First-principles data

When HoAuCd in P-62m is calculated with PBEsol, at 300 K with vibrations, the vibrationally corrected PBEsol equilibrium volume at room temperature is 21.81 A^3/atom.
We ran r2SCAN, for the best-conducting or the mean polarisation on HfTa12O29 in I-4m2 and found that its lowest plasmon energy for the most conductive or the average polarisation is 2.00 eV.
We ran r2SCAN with spin-orbit coupling on ordered BiIn0.5Al0.5Se3 in P3m1 and found that its electronic band gap E_g at the r²SCAN+SOC level is 0.51 eV.
We ran r2SCAN+rVV10 on cubic antiperovskite Na3OCl and found that its calculated density is 2.28 g/cm^3, its energy above the convex hull of competing phases is 10 meV atom⁻¹ and its atomisation energy per atom is 3.19 eV/atom.
We ran r²SCAN on CdP4 in P21/c and found that its r2SCAN electronic dielectric constant is 11.29.
When Zn2PI in R-3m is calculated with r2SCAN+rVV10, the calculated density is 5.06 g/cm^3, the atomisation energy per atom is 2.30 eV/atom and the DOS(E_F) is 0.228 per eV per atom.
When TaO2F in Pmma is calculated with r2SCAN+rVV10, the volume per atom is 15 A^3/atom.
When Rb2Ga12Se13 in P-6 is calculated with r2SCAN+rVV10, the lowest optical phonon frequency at Γ is 33 cm⁻¹ and the highest zone-centre vibrational frequency including the LO shift is 308 cm⁻¹.
When LiCrO2 in P4/mmm is calculated with r2SCAN+U, the site magnetic moment (max.) is 2.31 μB, the J_s is 0.00 T and the energy of the lowest non-ferromagnetic order relative to the ferromagnetic state is -164 meV per magnetic atom. Experimentally, LiCrO2 (R-3m) has an ordered moment of 2.68 μB (for Cr, give or take 0.13).
When BaZrGe3O9 in P-6c2 is calculated with r²SCAN, the volume per atom is 16 A^3/atom.
When Li5Cd2Bi5 in P4mm is calculated with r2SCAN+rVV10, the α_sol (flat surface) is 20 %, the localized surface plasmon resonance quality factor −ε_1/ε_2 at 633 nm is 3.04, the spectral reflectance at 633 nm is 77 %, the visible light transmission (VLT) at 10 nm film thickness is 42 % and the ΔR between polarizations at 633 nm is 50 points.
We ran r2SCAN with spin-orbit coupling on defect chalcopyrite HgIn2Se4 and found that its r2SCAN VBM valley splitting is 0.000 meV.
We ran r²SCAN on double perovskite Sr2MgUO6 and found that its calculated density is 6.42 g/cm^3, its energy above the convex hull of competing phases is 9 meV atom⁻¹ and its atomisation energy per atom is 6.09 eV/atom.
We ran HSE06+D3 on GaPSe3 in R-3 and found that its net magnetic moment μ is 0.0 Bohr magnetons per atom.
When ZnI2 in I-42d is calculated with HSE, the calculated energy band gap is 4.0 eV. When ZnI2 (I41/acd) is measured, the band gap is 4.75 eV.
When LiMgVO4 in Imma is calculated with r²SCAN, the formation enthalpy is -2.7 eV/atom.
We ran r2SCAN, of the electrons alone, at long wavelengths on AlVO4 in C2/m and found that its birefringence magnitude is 0.305 and its real part of the refractive index is 2.179.
We ran r²SCAN on SrNi2B2C in I4/mmm and found that its volume per atom is 12 A^3/atom.
When NaCaAlH6 in F-43m is calculated with HSE, the calculated direct band gap is 3.21 eV.
We ran r2SCAN+rVV10 on RaAsS3 in Cmc21 and found that its volume per atom is 27 A^3/atom.
We ran r2SCAN, of the electrons alone, at long wavelengths on CsLiZrSe3 in Cmcm and found that its real part of the refractive index is 2.563 and its birefringence magnitude is 0.684.
When Ni3Pt2Si2S9 in C2/m is calculated with r²SCAN, the volume per atom is 21 A^3/atom.
When AgCuI2 in Pccm is calculated with r²SCAN, the electron effective mass is 0.25 mₑ.
When Ca2Ti3N5 in R-3m is calculated with r²SCAN, the volume per atom is 11 A^3/atom.